Simulation summary

compound	symmetry	case	theory	remark	result	observed
Ti₃MoN₂	Imm2	+3% [001] uniaxial strain, lateral dimensions fixed	r²SCAN	-	mean nearest-neighbour distance 2.051 Å; d_min(N–first shell) 2.011 Å; longest center-to-vertex distance in the N coordination polyhedron 2.096 Å	-
AlSb	-	-	GW (G0W0 from PBE)	-	calculated E_gap 1.71 eV	band gap 1.63 eV (zincblende)
γ-P₃N₅	Imm2	-	rSCAN	doubtful	hole conductivity effective mass (directional harmonic mean) 1.014 m0	-
β-quartz SiO₂	-	biaxial ε_∥ = -0.75%, (10-10) plane	PBE	-	V/N 13.9 A^3/atom	unstrained SiO2 (P6222): volume 13.23 Å³/atom (diffraction)
ZrSb₂	Fddd	biaxial ε_∥ = -2.25%, (100) plane	PBE	-	longest center-to-vertex distance in the Sb coordination polyhedron 3.265 Å; lattice strain perpendicular to the (100) planes 2.023 %	-
PbSiC₂	P6₃mc	-	PBE+D3	-	V/N 14.4 A^3/atom	-
BaHoCo4O7	Cmc21	-	PBE+U	-	formation energy from the elements -2.12 eV atom⁻¹	-
Ca2PbBr6	P-3m1	-	SevenNet-0 (machine-learned potential)	-	formation energy from the elements -1.75 eV atom⁻¹	-
thortveitite-type Cd₂As₂O₇	-	-	PBEsol+D3	-	calculated E_gap 1.58 eV	-
MoTe₂	-	2D sheet, in-plane uniaxial ε = +4.5%, ⊥ shortest lattice translation	PBEsol	-	calculated E_gap 1.05 eV	-
ScGa₂Y₃N₆	Cm	-	HSEsol	-	calculated E_gap 2.79 eV	-
GaTe	-	sheet, on the lattice of GaSe	revTPSS	-	effective mass of electrons 0.27 m0	-
ordered Cd₀.₂₅Zn₀.₂₅Hg₀.₅Te	P-42m	-	CHGNet 0.3.0 (machine-learned potential)	without LO-TO splitting	top zone-centre optical mode 127 cm-1	-
IrBi₂	P2₁/c	-	MACE-MPA-0 (machine-learned potential)	-	formation energy from the elements -0.04 eV atom⁻¹	-
CoAg	P-6m2	-3% [11-20] uniaxial strain, lateral dimensions fixed	PW91	-	DOS near E_F (about ±0.2 eV) 0.975 states/eV per atom; average v_F 3.437 10⁵ m/s; spin polarization near the Fermi level -69.63 %; largest atomic spin magnetic moment 1.815 μB	-
LaGa₃	Pm-3m	-	r²SCAN	-	Poisson's ratio (Voigt–Reuss–Hill average) 0.254; longitudinal acoustic velocity (polycrystalline average) 4.099 km s⁻¹; transverse wave speed c_T in a polycrystalline solid 2.354 km s⁻¹; Debye temperature from elastic constants 277.9 K	-
LuGa3	Pm-3m	-	PBE	-	elastic stiffness constant C44 38.12 GPa; orientationally averaged unscreened plasma frequency 7.250 eV; orientation-averaged ρλ product 9.178 10⁻¹⁶ Ω m²; Poisson's ratio (Voigt–Reuss–Hill average) 0.269; longitudinal acoustic velocity (polycrystalline average) 3.734 km s⁻¹; transverse wave speed c_T in a polycrystalline solid 2.099 km s⁻¹	-
cubic CsO4Cl	F-43m	+1.6% biaxial strain in the (001) plane	PBE	-	total energy per atom referenced to zero strain 0.152 meV per atom; average in-plane stress (tensile positive) 0.319 GPa	-
CrCoI₄	Cmmm	at 2 gigapascals	LDA	-	DOS near E_F (about ±0.2 eV) 0.891 states/eV per atom; spin polarization near the Fermi level 86.69 %; largest atomic spin magnetic moment 3.124 μB	-
Ge₃Hf₃N₈	P-6	-	PBEsol	-	V/N 14.6 A^3/atom	-
Al₄N₃Cl₃	-	2D sheet	LDA	doubtful	ionization energy 6.49 eV	-
ordered Sn₀.₅Si₀.₅	Pmma	-	TPSS	-	DOS near E_F (about ±0.2 eV) 0.131 states/eV per atom	-
LiNbO₂S	Cc	(001) plane strained biaxially by +2.25%, remaining dimensions unchanged	HSE06@PBE	-	calculated E_g^dir 1.979 eV	-
Cd₂AsI	R-3m	biaxial ε_∥ = -1%, (10-10) plane	PBEsol	-	V/N 25.7 A^3/atom	-
MgSnS₂	-	2D sheet, uniaxial Δa/a_0 = +1%, with a the shortest lattice vector	HSE06@PBE	doubtful	ionization energy 6.61 eV	-
HfSnS4	P-3m1	+1% uniaxial strain along [11-20]	PBE	-	calculated E_g^dir 1.696 eV	-
Ga5Al3Se8	P3m1	+3% biaxial strain in the (0001) plane, other dimensions held	HSE06@PBE	-	calculated E_gap 1.34 eV	-
Pd3Ge2	P-6m2	-	LDA	doubtful: it includes the strain energy of another functional's geometry	formation energy from the elements -0.33 eV atom⁻¹	-
PbTiO₃	-	2D sheet	PBEsol+U	doubtful	hole conductivity effective mass (directional harmonic mean) 1.679 m0	-
ordered PbS₀.₅Se₀.₅	-	2D sheet	PBEsol	doubtful	conduction band minimum below the vacuum level 3.11 eV	-
CdGe₂I₆	P-3m1	biaxial ε_∥ = +3%, (0001) plane	GLLB-SC	-	calculated E_gap 3.07 eV	-
4H-SiC	-	biaxial ε_∥ = +1%, (10-10) plane	GW (G0W0 from PBEsol)	-	calculated E_gap 2.96 eV	unstrained SiC (4H, P63mc): band gap 3.2 eV (300 K)